Crystal  Space group  Case  Theory  Result  experiment
Zn4Se3  R-3m  -  BEEF-vdW  DOS near EF (about ±0.2 eV) 0.391 states/eV per atom  -
GdCoPb5  P4/mmm  on the lattice of GdCoIn5  DFT-PBEsol  mean NN distance 2.832 Å; mean radius of the first coordination shell around the lead site 3.098 Å  -
MgCd4Te5  R3m  -  DFT-HSE06  calculated bandgap 1.7 eV  -
Hg4CdSeTe4  Imm2  -2% biaxial strain in the (001) plane  DFT-r2SCAN  ΔE vs. the undeformed cell 3.371 meV per atom; average in-plane normal stress (+ tensile, − compressive) -0.805 GPa  -
Ni7Mn  I4/mmm  on the lattice of MnFe7  OFR2  DOS near EF (about ±0.2 eV) 1.503 states/eV per atom; near-EF spin polarization -50.52 %; maximum local spin moment 3.402 μB  -
Y4CGa2  I4/mmm  -  DFT-PBEsol  minimum optical phonon frequency ω_min at the Γ point (imaginary modes negative) 83.17 cm⁻¹  -
Pd3Pt2CoMn2  Amm2  at 5 GPa  PET-OMat-S (machine-learned potential)  volume per atom 14 Å³/atom  -
GaS (gallium(II) sulfide)  R-3m  +2% biaxial strain in the (10-10) plane, other dimensions held  MN12-SX  calculated direct band gap 2.488 eV  GaS (3-layer polytype, R-3m): band gap 2.55 eV (film, room-temperature photoluminescence)
Sn2Al2AgLiSe8  Imm2  +1% uniaxial strain along [001]  HSE12s  photon energy at which the absorption coefficient reaches 10 μm⁻¹ 2.812 eV; R(589 nm) 24.18 %; RI at 589 nm 2.877; extinction coefficient at 589 nm 0.384; RI at 193 nm 2.277; extinction coefficient at 193 nm 2.391  -
MoInN2  R-3m  -  DFT-PBEsol  unit-cell edge length a 2.966 Å; c lattice constant 19.99 Å; density 7.808 g cm⁻³; mean NN distance 2.242 Å  -
F  Cmce  -  rev-vdW-DF2  volume per atom 15 Å³/atom  -
RbSeO2F  P21/m  -  DFT-PBEsol  volume per atom 20 Å³/atom  -